crystal, space group, system, theory, remark, largest on-site spin moment [Bohr magnetons], measured
beta-nickel diphosphate, -, -, PBEsol, not the ground state, 1.630, -
BaRhTeO6, P312, -, HSE06, -, 0.574, -
MgAgCl3, P21/m, "neutral missing Ag atom (VAg), 40-atom cell", r2SCAN, -, 0.090, -
Ir3Co4, R-3m, "(11-20) surface, 6.6 Å film", r2SCAN, -, 2.175, -
wurtzite-derived magnesium germanium nitride, -, "W substitutional on Mg (WMg), 1 in 8", vdW-DF-C09, "doubtful: differences from other cells or methods may come from unequal k-meshes, smearings or other settings", 1.334, -
ordered Hg0.25Zn0.75Se0.5Te0.5, R3m, "Fe substitutional on Zn (FeZn) (site 2 of 3), 1 in 12", r2SCAN, -, 3.392, -
K2RuF2Cl4, C2/m, -, r2SCAN, -, 1.593, -
Y9In3N2, P-3m1, "Fe substitutional on In (FeIn) (site 2 of 2), 1 in 6", SCAN+rVV10, -, 3.053, -
Cs2MoOBr5, I4mm, -, LDA, -, 0.902, -
TiMnRh2, P4/mmm, "(1 1 0) surface, 4.3 Å film", HSE06, -, 4.327, -
nickel stannate, R-3, "(0001) surface, 9.2 Å film", SOGGA, -, 1.541, -
VAl2Cl8, C2/c, -, rVV10, -, 2.552, -
CoAg3Al3, R3m, "(11-20) surface, 4.3 Å film", PBEsol, -, 1.525, -
LiPVO4F, P-1, "Mo substitutional on vanadium (Mo_{V}) (site 1 of 2), 16.7% Mo", r2SCAN+D3(BJ)-ATM, "doubtful: differences from other cells or methods may come from unequal k-meshes, smearings or other settings", 1.921, -
FePdNi, I4mm, "(1 0 0) surface, 5.2 Å film", PBEsol, doubtful: the result may have an error that comes from the set-up or the analysis, 2.961, -
TlCoBiCl6, P312, "(11-20) surface, 13.4 Å film", PBEsol, -, 2.462, -
CaGa4O7, C2/c, "C substitutional on O (CO) (site 2 of 4), 7.14% C", r2SCAN, doubtful: two programs disagree under PBEsol, 1.107, -
Ti4MnSe8, R-3m, "Sn substitutional on Ti (SnTi) (site 2 of 2), 1 in 16", HISS, -, 4.631, -
GdVO4, I41/amd, -, vdW-DF2, -, 6.762, -
Hg5ZnTe6, P3m1, "neutral Hg vacancy (site 5 of 5), 48-atom cell", LDA, -, 0.000, -
Sr3Gd4O9, R3, -, r2SCAN, -, 6.763, -
KRhF6, R-3, "(11-20) surface, 11.2 Å film", r2SCAN, -, 1.117, -
FePt3Ga, C2/c, "(0 1 0) surface, 7.2 Å film", PBEsol, -, 3.126, -
Rb2FeSe2O6, R-3m, -, PBEsol, -, 3.493, -
Na2LiTlCl6, R3, "neutral missing Na atom (VNa) (site 1 of 2), 40-atom cell", LDA, doubtful: the cell's symmetry or starting geometry may have kept it from a lower structure, 0.156, -
NbCrTe5, P21/m, "(0 1 0) surface, 9.3 Å film", HISS, -, 3.644, -
NaCoF3, Pnma, -, HSEsol, not the ground state, 2.742, "ordered moment 2.89 μB (for Co, at 4 K, by neutron diffraction, on a powder)"
Sr2LaNbN4, Pmn21, "neutral missing N atom (VN) (site 1 of 3), 32-atom cell", HSE06, "doubtful: differences from other cells or methods may come from unequal k-meshes, smearings or other settings", 0.041, -
Li3CeBi2, P-3m1, -, PBEsol+D3(BJ), -, 0.828, -
AlSeO4F, P-1, "neutral F vacancy, 28-atom cell", PBEsol, "doubtful: the cell, or its vacuum, may be too small for this result", 0.264, -
LaNdAl2O2Se4, Cm, -, PBEsol, -, 2.937, -
Sr5O4, I4/m, "W substitutional on Sr (WSr) (5-fold site), 1 in 20", HSE06, "doubtful: differences from other cells or methods may come from unequal k-meshes, smearings or other settings", 2.309, -